Computed values

1. Cr3N8W5 [P3m1, No. 156]: r²SCAN mean density of states in a window of roughly ±0.4 eV centred on E_F 0.397 states/eV per atom, spin polarisation in the vicinity of the Fermi level 18.32 %, maximum site-projected spin moment 1.821 Bohr magnetons
2. AsFeTa [Pnma, No. 62]: MS1 mean density of states in a window of roughly ±0.4 eV centred on E_F 0.447 states/eV per atom
3. BaSi4Sr [P2/m, No. 10]: mBEEF mean density of states in a window of roughly ±0.4 eV centred on E_F 0.173 states/eV per atom, formation energy referenced to the P-3m1 phases of BaSi2 and SrSi2 3.518 meV atom⁻¹
4. BaCF2MnO3 [P63/m, No. 176], H replacing O (H_O), 1 in 18: r²SCAN total magnetic moment per cell 31 Bohr magnetons, maximum site-projected spin moment 4.324 Bohr magnetons
5. Mg2AgInTe4 [I-42m], Ga substituting for In, 1 in 4: r²SCAN0+SOC theoretical width of the largest electronic gap close to E_F 2.684 eV, theoretical highest occupied to lowest unoccupied eigenvalue gap 2.684 eV
6. Au4Co16ScTi3 [P-43m, No. 215]: GGA-PBEsol volume per atom 12.4 Å3/atom
7. Co3Ni2O8 [C2/m, No. 12], neutral O vacancy (V_O) (next to 3 Co), 26-atom cell: r²SCAN (remark: doubtful) mean radial displacement of the defect's first coordination shell (positive outward) -0.002 Å, maximum change in position of a host atom 0.156 Å
8. Hf2SnSSe5 [Cm], sheet, 2 layers: r²SCAN+D3(BJ) cleaving energy 0.32 J/m²
9. InMgPt, slab cut parallel to the (110) plane, about 11 Å thick, with Cd for the outermost In: r²SCAN theoretical band gap 0.00 eV
10. FeSi [Pm-3m, No. 221], Zn replacing Si (Zn_Si), 1 in 16: OFR2 (remark: doubtful: the average over energy may be far from the value at the Fermi level itself, and can even change the other way) mean density of states in a window of roughly ±0.4 eV centred on E_F 0.214 states/eV per atom
11. K2PtTe2 [C2/m], Sb substituting for Te, 1 in 14: r²SCAN theoretical width of the largest electronic gap close to E_F 0.545 eV, theoretical highest occupied to lowest unoccupied eigenvalue gap 0.545 eV
12. BaCaMgMoO6 [F-43m]: r²SCAN (remark: doubtful) hole effective mass (harmonic mean over directions) 1.425 m_e
13. GeNiTa(010) surface [Pnma, No. 62], 7.5 Å film: GGA-PBEsol work function 4.70 eV
14. clinopyroxene GeMgO3 [C2/c, No. 15], Sc replacing Mg (Sc_Mg) (site 2 of 2), 1 in 8: r²SCAN (remark: doubtful) substitutional energy -0.20 eV
15. AlC2Cr4In(11-20) surface [P-6m2, No. 187], 7.2 Å film: GGA-PBEsol γ_surf 2.47 J/m²
16. Nb3Ni4Pt4Ta [Pmm2, No. 25]: GGA-PBEsol average distance from Ta to its 12 nearest neighbors 2.703 Å
17. HgGa2Po4 [I-42m], (101) surface, 16.5 Å film: HISS+SOC E_vac − E_CBM 4.08 eV
18. CsGaHg2Se4, slab cut parallel to the (001) plane, about 9 Å thick (on the ordered crystal's own axes): HSE theoretical direct band gap 2.683 eV
19. Ge2Nb3SiTi3 [P31m, No. 157]: GGA-PBEsol mean density of states in a window of roughly ±0.4 eV centred on E_F 0.789 states/eV per atom
20. Ge5Si2 [Cm], P substituting for Si (site 3 of 4), 1 in 12: r²SCAN+SOC (remark: doubtful: it includes the strain energy of another functional's geometry) substitutional energy 0.61 eV
21. Ag2CdGeTe4 [I-42m], Sb substituting for Ge, 1 in 4: r²SCAN lattice constant a 6.403 Å, c 12.83 Å, mean distance between the dopant and its 4 nearest neighbours 2.866 Å, atomic volume change ΔΩ/Ω_0 1.895 %
22. TaNb3Ru4 [P4/mmm], (110) surface, 10.7 Å film: r²SCAN mean density of states in a window of roughly ±0.2 eV centred on E_F 0.914 states/eV per atom
23. Ga2TeSe [C2/m], sheet, 2 layers: HSE12 theoretical band gap 2.12 eV; vs experiment: GaTe0.5Se0.5 (alloy, monoclinic, C2/m): band gap 1.8 eV (nanostructure, photoluminescence)
24. Au7BaPd5 [Imm2, No. 44], Pt replacing Pd (Pt_Pd) (next to 7 Au and 3 Pd), 10% Pt: DFT-LDA mean density of states in a window of roughly ±0.4 eV centred on E_F 0.501 states/eV per atom